In experiments on InSb (F-43m), a = 6.479 Å (298 K). With r2SCAN+D4, we obtain for zinc-blende InSb (space group F-43m) a unit-cell parameter a of 6.532 Å.
In the lab, YMnO3 (P63cm) shows an optical gap of 1.35 eV (powder, absorption edge). With r2SCAN, we obtain for h-YMnO₃ (space group P6₃cm) a computed min. direct gap of 1.00 eV.
Experimentally, Mn2B (I4/mcm) has a volume of 9.29 Å³/atom (diffraction). Calculations on CuAl2-type Mn₂B with r2SCAN yield a mean atomic volume of 9.2 Å^3/atom.
Calculations on FeGa₃ (space group P4₂/mnm) (using the r²SCAN-relaxed structure) with DD-RSH-CAM with spin-orbit coupling yield a computed electronic band gap of 0.67 eV.
In experiments on TlMnCl3 (phase not stated), the ordered moment is 4.7 μB (for Mn, 4.2 K, neutron diffraction). Calculations on cubic TlMnCl₃ with revTPSS yield a site-resolved spin magnetic moment of Mn of 4.28 μ_B.
Experiment gives MnSi (P213) a = 4.558 Å (B20, powder, 298 K, XRD Rietveld refinement). Calculations on B20 MnSi (space group P2₁3) with r2SCAN+rVV10 yield a unit-cell parameter a of 4.547 Å.
Experimentally, NiWO4 (P2/c) has a smallest direct gap of 3.0 eV (nanostructure, UV-Vis-NIR absorbance). Calculations on NiWO4 (space group P2/c) (on the r2SCAN+U structure) with B3LYP yield a computed min. direct gap of 4.19 eV.
Measurements on IrS2 (Pnma) find an optical gap of 0.9 eV (300 K, direct). Calculations on IrS₂ (space group Pnma) with BLYP yield a computed electronic band gap of 0.30 eV.
When AlN (P63mc) is measured, the bulk modulus is 220 GPa (wurtzite). With PBE+D3, we obtain for 2H-AlN a bulk modulus of 201 GPa.
Calculations on Rh₂Si (space group Pnma) with vdW-DF3-opt2 yield a mean atomic volume of 13.2 Å^3/atom.
As measured, K2CuGa3Se6 (C2/c) has a volume of 26.18 Å³/atom (293 K, diffraction). With PBE+D3, we obtain for K2CuGa3Se6 (space group C2/c) a mean atomic volume of 25.9 Å^3/atom.
In the lab, OsTe2 (Pa-3) shows a = 6.398 Å (pyrite type (C2)). Calculations on OsTe2 (space group Pa-3) with HSE06 yield a unit-cell parameter a of 6.398 Å.
Measurements on Na2Se (Fm-3m) find a volume of 26.31 Å³/atom (diffraction). Calculations on antifluorite Na₂Se with HSEsol yield a mean atomic volume of 25.6 Å^3/atom.
In experiments on NiI2 (R-3m), the optical gap is 1.58 eV (assuming an indirect gap, at 7 K, from a Tauc plot of photocurrent, on a thick exfoliated flake). Calculations on CdCl2-type NiI₂ with PBEsol yield a computed electronic band gap of 0.21 eV.
Experiment gives CeNi2Al3 (P6/mmm) a = 5.329, c = 4.052 Å (polycrystal, powder X-ray diffraction). Calculations on CeNi₂Al₃ (space group P6/mmm) with r2SCANh yield a unit-cell parameter a of 5.316 Å and a c-axis lattice parameter of 4.011 Å.
Experimentally, HgF2 (Fm-3m) has a volume of 14.17 Å³/atom (diffraction). Calculations on fluorite-type HgF₂ with RPBE yield a mean atomic volume of 15.8 Å^3/atom.
Measurements on Re2C (P63/mmc) find a = 2.842, c = 9.858 Å (powder XRD). With revPBE+D3, we obtain for Re₂C (space group P6₃/mmc) a unit-cell parameter a of 2.830 Å and a c-axis lattice parameter of 9.829 Å.
With revTPSS, we obtain for YAlO₃ perovskite a second-order elastic constant C33 of 365 GPa, a second-order elastic constant C44 of 139 GPa and a second-order elastic constant C66 of 161 GPa.
Experiment gives MnGa4 (Im-3m) a = 5.596 Å (cubic PtHg4 type, 300 K, powder X-ray diffraction). With SCAN, we obtain for MnGa4 (space group Im-3m) a unit-cell parameter a of 5.539 Å.
Experiment gives LiInS2 (Pna21) a = 6.887, b = 8.05, c = 6.474 Å (diffraction, on the paper's own axes). With optB86b-vdW, we obtain for LiInS₂ (space group Pna2₁) a unit-cell parameter a of 6.924 Å, a lattice parameter b of 8.059 Å and a c-axis lattice parameter of 6.527 Å.
Measurements on LaOBr (P4/nmm) find a volume of 21.31 Å³/atom (diffraction). With r2SCAN+D4, we obtain for LaOBr (space group P4/nmm) a mean atomic volume of 21.4 Å^3/atom.
Experimentally, Ti5Ge3 (P63/mcm) has a = 7.552, c = 5.234 Å (Mn5Si3 type (D8_8), X-ray diffraction). With rVV10, we obtain for Ti₅Ge₃ (space group P6₃/mcm) a unit-cell parameter a of 7.609 Å and a c-axis lattice parameter of 5.229 Å.
Calculations on La4Ni3O10 (space group Cmce) with BLYP (remark: in its own antiferromagnetic order) yield a net magnetization of 0.00 μB/atom.
Measurements on LiCoO2 (R-3m) find a volume of 8.06 Å³/atom (diffraction). Calculations on layered LiCoO₂ with r2SCAN+rVV10 yield a mean atomic volume of 7.9 Å^3/atom.